First-principles data

As_{P} (4-fold site) in tetragonal Cu4Sr2GeP3 (space group P-4m2, no. 115) (1 out of 12) was studied in r2SCAN meta-GGA, where its length of lattice vector a equals 4.145 Å, its c equals 10.01 Å, its average distance from the dopant site to its 4 nearest neighbors equals 2.546 Å and its volumetric strain based on volume per atom equals 0.624 %.

Al_{Ni} in orthorhombic ruthenium cobalt nickel silicide RuCoNi2Si8 (space group Fmmm, no. 69) (1 out of 4) was studied in r2SCAN meta-GGA, where its length of lattice vector a equals 7.853 Å, its lattice parameter b equals 7.844 Å, its c equals 10.70 Å, its average distance from the dopant site to its 8 nearest neighbors equals 2.517 Å and its volumetric strain based on volume per atom equals 3.430 %.

Sc_{V} in 2H-VS2 (1 out of 8) was studied in r2SCAN+D3(BJ), where its length of lattice vector a equals 3.223 Å, its c equals 11.93 Å, its average distance from the dopant site to its 6 nearest neighbors equals 2.486 Å and its volumetric strain based on volume per atom equals 2.670 %.

Within r2SCAN meta-GGA, orthorhombic strontium cadmium arsenide Sr2CdAs2 (space group Cmc21, no. 36) is found to have a length of lattice vector a of 4.462 Å, a lattice parameter b of 16.96 Å and a c of 7.667 Å. In experiments on Sr2CdAs2 (Cmc21), a = 4.446, b = 16.904, c = 7.588 Å (150 K, diffraction, on the paper's own axes).

Pt_{Au} in hexagonal lanthanum gold arsenide LaAuAs (space group P63/mmc, no. 194) (1 out of 8) was studied in r2SCAN meta-GGA, where its length of lattice vector a equals 4.395 Å, its c equals 8.536 Å, its average distance from the dopant site to its 3 nearest neighbors equals 2.490 Å and its volumetric strain based on volume per atom equals -0.536 %.

Ga substituting for Al (next to 4 Al, 4 Nb and 4 Ti) in Ti3NbMoAl3 (space group P4mm) (1 in 12) was studied in r2SCAN meta-GGA, where its length of lattice vector a equals 3.848 Å, its c equals 8.757 Å, its average distance from the dopant site to its 12 nearest neighbors equals 2.903 Å and its volumetric strain based on volume per atom equals -0.124 %.

Within r2SCAN meta-GGA, Mo_{Fe} (site 1 of 3) in monoclinic iron germanide Fe5Ge3 (space group C2/c, no. 15) (1 out of 20) is found to have a length of lattice vector a of 10.90 Å, a lattice parameter b of 6.930 Å, a c of 6.432 Å, an average distance from the dopant site to its 12 nearest neighbors of 2.666 Å and a volumetric strain based on volume per atom of 1.258 %.

Si_{Al} (site 2 of 2) in monoclinic indium aluminum phosphide In2AlP3 (space group Pm, no. 6) (1 out of 4) was studied in r2SCAN meta-GGA, where its length of lattice vector a equals 7.029 Å, its lattice parameter b equals 4.100 Å, its c equals 9.901 Å, its average distance from the dopant site to its 4 nearest neighbors equals 2.338 Å and its volumetric strain based on volume per atom equals -0.354 %.

Within r2SCAN+rVV10, As substituting for Se (site 2 of 3) in WMoSe3Te (space group P-6m2) (1 in 18) is found to have a length of lattice vector a of 3.360 Å, a c of 26.67 Å, an average distance from the dopant site to its 3 nearest neighbors of 2.533 Å and a volumetric strain based on volume per atom of -0.435 %.

hexagonal intermetallic CaNi2 (space group P63/mmc, no. 194) was studied in GGA-PBEsol, where its length of lattice vector a equals 4.988 Å, its c equals 8.234 Å, its ρ_calc equals 5.896 g/cm3, its average nearest-neighbour interatomic distance equals 2.625 Å and its closest atom–atom distance equals 2.466 Å.

Cl_{Sn} in inverse perovskite SnCa3O (1 out of 7) was studied in r2SCAN meta-GGA, where its length of lattice vector a equals 4.825 Å, its average distance from the dopant site to its 12 nearest neighbors equals 3.494 Å and its volumetric strain based on volume per atom equals 0.514 %.

monoclinic Ni5Pt3Ge5Si3 (space group Cm, no. 8) was studied in r2SCAN meta-GGA, where its length of lattice vector a equals 11.84 Å, its lattice parameter b equals 6.998 Å and its c equals 5.409 Å.

Within r2SCAN meta-GGA, monoclinic intermetallic Ta2W (space group C2/m, no. 12) is found to have a length of lattice vector a of 10.34 Å, a lattice parameter b of 3.234 Å and a c of 6.544 Å.

rhombohedral chromium palladium nitride Cr3PdN (space group R-3m, no. 166) was studied in GGA-PBEsol (remark: not the ground state; doubtful), where its length of lattice vector a equals 5.353 Å and its c equals 6.561 Å.

Within r2SCAN meta-GGA, MgYAg2 (space group P4/mmm) is found to have a length of lattice vector a of 3.476 Å, a c of 6.986 Å, a ρ_calc of 6.471 g/cm3, an average nearest-neighbour interatomic distance of 2.968 Å and a mean nearest-neighbour (NN) distance of silver for a coordination number of 14 of 3.217 Å.

Within r2SCAN+D3(BJ), Sb_{Se} (site 5 of 5) in trigonal ordered GaTe0.375Se0.625 (space group P3m1, no. 156) (doped with 20% antimony) is found to have a length of lattice vector a of 3.889 Å, a c of 32.99 Å, an average distance from the dopant site to its 3 nearest neighbors of 2.694 Å and a volumetric strain based on volume per atom of 1.286 %.

Bi substituting for Te in TaWS2Te2 (space group P-6m2) (1 in 8) was studied in r2SCAN+D3(BJ), where its length of lattice vector a equals 3.394 Å, its c equals 13.22 Å, its average distance from the dopant site to its 3 nearest neighbors equals 2.912 Å and its volumetric strain based on volume per atom equals -0.676 %.

Ag substituting for Zn (site 1 of 4) in Ti3NbZn8 (space group P3m1) (1 in 24) was studied in r2SCAN meta-GGA, where its length of lattice vector a equals 5.044 Å, its c equals 8.100 Å, its average distance from the dopant site to its 6 nearest neighbors equals 2.570 Å and its volumetric strain based on volume per atom equals 0.831 %.

trigonal lutetium copper zinc arsenide LuCuZnAs2 (space group P3m1, no. 156) was studied in r2SCAN meta-GGA, where its length of lattice vector a equals 4.053 Å, its c equals 6.645 Å, its ρ_calc equals 7.968 g/cm3, its average nearest-neighbour interatomic distance equals 2.540 Å and its closest atom–atom distance equals 2.463 Å.

In5Ga3As3Sb5 (space group Cm) was studied in r2SCAN meta-GGA, where its length of lattice vector a equals 28.97 Å, its lattice parameter b equals 4.402 Å and its c equals 7.632 Å.

tetragonal intermetallic Cr5Ir (space group P4/mmm, no. 123) was studied in GGA-PBEsol, where its length of lattice vector a equals 2.817 Å and its c equals 8.836 Å.

Bi_{Si} in hexagonal Ti2SiN (space group P63/mmc, no. 194) (1 out of 8) was studied in r2SCAN meta-GGA, where its length of lattice vector a equals 3.011 Å, its c equals 12.84 Å, its average distance from the dopant site to its 12 nearest neighbors equals 2.891 Å and its volumetric strain based on volume per atom equals 3.116 %.

In_{Au} (site 1 of 3) in tetragonal barium gold germanide BaAu3Ge (space group P4/nmm, no. 129) (doped with 8.33% indium) was studied in GGA-PBEsol, where its length of lattice vector a equals 6.456 Å, its c equals 5.517 Å, its mean nearest-neighbor distance d_NN of the dopant site equals 2.773 Å and its volumetric strain based on volume per atom equals 1.839 %.

Within GGA-PBEsol, Ge7S3SeTe3 (space group P1) is found to have a length of lattice vector a of 3.963 Å, a lattice parameter b of 4.157 Å and a c of 19.98 Å.

Within r2SCAN meta-GGA, triclinic barium tungsten nitride BaWN3 (space group P1, no. 1) is found to have a length of lattice vector a of 3.722 Å, a lattice parameter b of 6.609 Å and a c of 6.881 Å.

Within r2SCAN meta-GGA, orthorhombic intermetallic Co3PdNi4 (space group Pmm2, no. 25) is found to have a length of lattice vector a of 2.515 Å, a lattice parameter b of 3.510 Å and a c of 10.17 Å.

monoclinic ordered Hf0.4Zr0.4Ti0.2Se2 (space group Cm, no. 8) was studied in HSE06+D3, where its length of lattice vector a equals 22.98 Å, its lattice parameter b equals 3.719 Å, its c equals 9.010 Å, its ρ_calc equals 6.082 g/cm3, its average nearest-neighbour interatomic distance equals 2.626 Å and its lattice angle β of the conventional cell equals 102.5 °.

Within r2SCAN meta-GGA, YNi4Cu8 (space group C2/m) is found to have a length of lattice vector a of 9.526 Å, a lattice parameter b of 8.261 Å and a c of 4.745 Å.

Within HSE06 hybrid DFT, CaPtH4 (space group Immm) is found to have a length of lattice vector a of 3.926 Å, a lattice parameter b of 4.820 Å, a c of 6.928 Å, a ρ_calc of 6.059 g/cm3, an average nearest-neighbour interatomic distance of 1.792 Å and a closest atom–atom distance of 1.634 Å.

Within r2SCAN meta-GGA, Zn_{Au} in orthorhombic intermetallic AuCu4Sn3 (space group Pmm2, no. 25) (1 out of 4) is found to have a length of lattice vector a of 4.187 Å, a lattice parameter b of 4.990 Å, a c of 6.864 Å, an average distance from the dopant site to its 6 nearest neighbors of 2.601 Å and a volumetric strain based on volume per atom of -0.599 %.

A (10-11) slab of intermetallic AgCu2Sn4 (roughly 7 angstroms thick, using the ordered phase's crystallographic axes) was studied in GGA-PBEsol, where its length of lattice vector a equals 4.342 Å, its lattice parameter b equals 18.08 Å, its average nearest-neighbour interatomic distance equals 2.642 Å and its separation of the outermost nuclei along the surface normal equals 5.758 Å.

W substituting for In in CuAu-ordered CuInS2 (space group P-4m2) (1 in 8) was studied in r2SCAN meta-GGA, where its length of lattice vector a equals 3.934 Å, its c equals 5.423 Å, its average distance from the dopant site to its 4 nearest neighbors equals 2.312 Å and its volumetric strain based on volume per atom equals -1.122 %.